Q: What does PBEsol give for hexagonal SmCo2Al3 (space group #191) (+1.5% biaxial strain in the (0001) plane, other dimensions held)?
A: The largest local spin magnetic moment μ_spin is 5.401 μ_B and the average in-plane stress (tensile positive) is 3.299 GPa.

Task: estimate the HSE06 result for monoclinic Zr3CrN4 (space group #12) (at 10 GPa) (remark: doubtful).
Answer: largest local spin magnetic moment μ_spin 2.305 μ_B

Q: What does PBE+U give for Ni2GaO4 (space group Fd-3m)?
A: The largest local spin magnetic moment μ_spin is 1.640 μ_B.

Q: What does LDA give for CaFe2Si4O12 (space group C2) (remark: not the ground state)?
A: The largest local spin magnetic moment μ_spin is 4.007 μ_B.

Q: What does r2SCAN give for trigonal K2IrF6 (space group #164)?
A: The largest local spin magnetic moment μ_spin is 0.520 μ_B, the DOS within ~0.2 eV of E_F is 0.788 states/eV per atom and the near-E_F spin polarization is -99.91 %.

Q: What does PBE+U give for tetragonal YFeF6 (space group #84)?
A: The largest local spin magnetic moment μ_spin is 4.450 μ_B.

Q: What does PBE+U give for monoclinic NaFeAs2O7 (space group #5)?
A: The largest local spin magnetic moment μ_spin is 4.350 μ_B.

Task: estimate the PBEsol result for Ca2CuNiO6 (space group P4/mmm) (remark: doubtful).
Answer: largest local spin magnetic moment μ_spin 0.272 μ_B

Task: estimate the PBE+U result for monoclinic FeHfNb2O8 (space group #3).
Answer: largest local spin magnetic moment μ_spin 3.750 μ_B

Task: estimate the PBE result for hexagonal V7Fe3B8 (space group #191).
Answer: largest local spin magnetic moment μ_spin 1.610 μ_B

Task: estimate the PBE+U result for trigonal Sr3MnGe5O14 (space group #150).
Answer: largest local spin magnetic moment μ_spin 4.610 μ_B

Task: estimate the PBE result for orthorhombic MoFe4BSi (space group #36).
Answer: largest local spin magnetic moment μ_spin 2.380 μ_B

Task: estimate the HSE06 result for tetragonal Sr3HfMn2O9 (space group #99) (-2.25% biaxial strain in the (001) plane, other dimensions held).
Answer: largest local spin magnetic moment μ_spin 2.790 μ_B

Q: What does PBEsol give for tetragonal BaMnSb2 (space group #139) (-0.75% uniaxial strain along [001])?
A: The largest local spin magnetic moment μ_spin is 3.608 μ_B, the strain energy E_s is 0.200 meV atom⁻¹ and the longitudinal stress in uniaxial tension (+) or compression (−) is -0.329 GPa.
As measured, BaMnSb2 (I4/mmm) has an ordered moment of 3.95 μB (for Mn, at 4 K, by neutron diffraction, on a single crystal).

Q: What does PBEsol give for O3-NaCrO2 (space group R-3m) (on the lattice of NaMoO2)?
A: The largest local spin magnetic moment μ_spin is 2.364 μ_B.

Task: estimate the r2SCAN result for cubic BaCu3Mn4O12 (space group #204).
Answer: largest local spin magnetic moment μ_spin 3.480 μ_B

Task: estimate the PBE result for tetragonal BiVO3 (space group #99) (on the lattice of BiNiO3) (remark: doubtful).
Answer: largest local spin magnetic moment μ_spin 1.247 μ_B

Q: What does PBEsol give for PtPdNi2 (space group Cm) (spins alternating (100) planes) (remark: doubtful)?
A: The largest local spin magnetic moment μ_spin is 0.280 μ_B.

Q: What does PBE+U give for trigonal AgMnCrF6 (space group #150)?
A: The largest local spin magnetic moment μ_spin is 4.670 μ_B.

Task: estimate the rev-vdW-DF2 result for rhombohedral CrBr3 (-1.5% uniaxial strain along [1-100], other dimensions held).
Answer: largest local spin magnetic moment μ_spin 2.899 μ_B, strain energy E_s 1.259 meV atom⁻¹ and longitudinal stress in uniaxial tension (+) or compression (−) -0.949 GPa
In experiments on CrBr3 (R-3), the ordered moment is 2.74 μB (for Cr, extrapolated to 0 K, by neutron diffraction, on a powder).

Task: estimate the PBE+U result for orthorhombic RbNaMnO2 (space group #66).
Answer: largest local spin magnetic moment μ_spin 4.470 μ_B

Task: estimate the PBE result for orthorhombic MnS2 (space group #58) (+1.5% uniaxial strain along [100]).
Answer: largest local spin magnetic moment μ_spin 1.293 μ_B
Experiment gives unstrained MnS2 (Pa-3) an ordered moment of 5 μB (for Mn, 4.2 K).

Q: What does LDA give for CeB3C3 (space group R3m)?
A: The largest local spin magnetic moment μ_spin is 0.000 μ_B.

Q: What does PBE+U give for triclinic Zr2V6PbO18 (space group #2)?
A: The largest local spin magnetic moment μ_spin is 1.060 μ_B.

Q: What does PBE+U give for monoclinic Co2NiAs2O8 (space group #14)?
A: The largest local spin magnetic moment μ_spin is 2.740 μ_B.

Q: What does r2SCAN give for hexagonal BaMnO3 (space group #186)?
A: The largest local spin magnetic moment μ_spin is 2.780 μ_B.
Measurements on BaMnO3 (hexagonal, P63/mmc) find an ordered moment of 3 μB (for Mn, 1.8 K).

Task: estimate the r2SCAN result for monoclinic LiV3O2F6 (space group #14).
Answer: largest local spin magnetic moment μ_spin 1.950 μ_B

Task: estimate the r2SCAN result for orthorhombic CsCoMnF6 (space group #74).
Answer: largest local spin magnetic moment μ_spin 3.830 μ_B

Task: estimate the PBE result for tetragonal Ba2FeSnO6 (space group #123).
Answer: largest local spin magnetic moment μ_spin 3.135 μ_B

Task: estimate the PBE result for MgCoO2 (space group Pmn21) (remark: not the ground state).
Answer: largest local spin magnetic moment μ_spin 2.357 μ_B

Task: estimate the PBE result for hexagonal ReMn9Ru3B (space group #194).
Answer: largest local spin magnetic moment μ_spin 3.150 μ_B

Q: What does PW91 give for Na2FeO3 (space group Cmc21) (+1% biaxial strain in the (001) plane)?
A: The largest local spin magnetic moment μ_spin is 2.654 μ_B.